Simulation summary

## Y2Co3Al9 [Cmcm, orthorhombic]
DFT-r2SCAN results
V/N: 15.5 Å³/atom
expt.: volume 15.83 Å³/atom (diffraction)

## NbS2Br2 [C2/m, monoclinic]
DFT-HSE06 results
calculated minimum direct band gap: 2.42 eV

## TeO3 [Pnma]
DFT-HSE06 results
calculated band-gap energy: 2.94 eV
expt.: TeO3 (VF3-type rhombohedral (phase I, beta-TeO3), R-3c): band gap 3.25 eV (powder)

## Y6ThSe8 [Fm-3m], (100) surface, slab: large
DFT-r2SCAN results
ΔE_H* (r2SCAN): -0.44 eV

## antifluorite dilithium oxide, O vacancy (VO)
the study of a defect (r2SCAN, against HSE06's band edges) results
oxygen vacancy formation energy (oxygen-poor limit, E_F at midgap): 0.88 eV

## W2NiRhB2 (021) [Pmn21, orthorhombic], no spin
DFT-r2SCAN results
surface energy per unit area: 3.12 J m⁻²

## NaSc4N3 [R-3m, rhombohedral]
DFT-r2SCAN results
formation energy per atom: -1.57 eV/atom

## Co15Pt5Cu3Ge [P-3m1, trigonal]
DFT-r2SCAN results
density ρ: 12.18 g cm⁻³
energy relative to the most stable decomposition products: 43 meV per atom
cohesive energy: 4.87 eV/atom
DOS at the Fermi level: 0.52 per eV per atom

## Mn3Rh4PdAgIn3 [P21]
DFT-r2SCAN results
bulk modulus B_0: 149 GPa

## CeZr2N4 [Pnma], (001) surface
DFT-r2SCAN results
surface energy per unit area: 1.24 J m⁻²

## Sr6Mg2Sb2Te5 [R-3m]
r2SCAN+rVV10 results
bulk modulus B_0: 38 GPa

## CoNi2 [P-3m1]
DFT-r2SCAN results
net magnetic moment μ: 1.10 μ_B/atom

## Sr2ZnO2Se [R3m]
DFT-r2SCAN results
V/N: 19.6 Å³/atom

## CdAl3SnAs5 [P1, triclinic]
DFT-r2SCAN results
V/N: 24.8 Å³/atom

## Sr3GaSb3 [P21/c]
r2SCAN+rVV10 results
density ρ: 4.93 g cm⁻³
energy relative to the most stable decomposition products: -27 meV per atom
cohesive energy: 3.53 eV/atom
expt.: density 4.92 g/cm³ (monoclinic, from X-ray cell)

## titanium(II) oxide [P-62m, hexagonal]
r2SCAN+U results
shear modulus: 134 GPa
E: 325 GPa